DFT results

With PET-OMat-S (machine-learned potential), we obtain for orthorhombic NaAuCl2 [Amm2] (external pressure of 1 GPa) a volume of 22.4 Å³ per atom. With PBE, we obtain for tetragonal TiMoRu2 [P4/mmm] a density of states within about 0.2 eV of the Fermi level of 0.777 states/eV per atom, a mean Fermi velocity of 4.240 10⁵ m/s, a shear modulus (Hill average) of 103.6 GPa, a Young's modulus (Hill average) of 272.5 GPa, an elastic constant C11 of 414.2 GPa and an elastic constant C12 of 133.6 GPa. With PBE, we obtain for tetragonal SnNiPF [P4/mmm] a net magnetic moment of 0.19 μB per atom. Calculations on tetragonal dizirconium silicide [I4/mcm] (biaxially strained by +4.5% in the (001) plane) with PBEsol yield a density of states within about 0.2 eV of the Fermi level of 0.462 states/eV per atom, an energy relative to the unstrained cell of 59.16 meV/atom and a mean in-plane stress, positive in tension of 10.75 GPa. With SevenNet-l3i5 (machine-learned potential), we obtain for TiSiO4 [P2] (-3% uniaxial strain along [001]) a lowest optical phonon at the zone centre (negative if imaginary) of 17.99 cm⁻¹. With PBEsol, we obtain for NiCr2O4 [Fd-3m] a density of states within about 0.4 eV of the Fermi level of 0.506 states/eV per atom, a spin polarisation near the Fermi level of 97.49 % and a largest spin moment on one atom of 2.225 μB. Experiment gives NiCr2O4 (Fddd) an ordered moment of 1.83 μB (for Ni, 2 K, neutron powder diffraction). Calculations on orthorhombic CdZnSi4O10 [Amm2] with r²SCAN yield a formation energy of -2.42 eV per atom. With PBEsol, we obtain for orthorhombic Pt2GeSi [Pmc21] (-1.2% strain applied along the [001] axis) a volume of 15.5 Å³ per atom. Calculations on hexagonal AlGa3B4N4P4 [P-6m2] with PBE+D3(BJ) (remark: doubtful: the gap is so narrow that the bands may be inverted) yield a mean electron effective mass of 0.11 electron masses. With r²SCAN, we obtain for monoclinic AuLiTe4 [P2/c] a density of 6.611 g/cm³, a mean distance to the nearest neighbour of 2.711 Å, a lattice constant a of 9.023 Å, a lattice constant b of 4.644 Å, a lattice constant c of 10.16 Å and a β of the conventional cell of 122.5 °. Calculations on orthorhombic W4Mo [Fmmm] (biaxially strained by -1.5% in the (100) plane) with PBE yield a longest distance from W to its first shell of neighbours of 2.747 Å and a strain normal to the (100) plane of 1.314 %. Calculations on a free-standing 2D crystal of Sc2BiSbSe4Te2 (+1% equibiaxial in-plane strain) with r²SCAN (remark: doubtful) yield an ionization potential of 4.77 eV.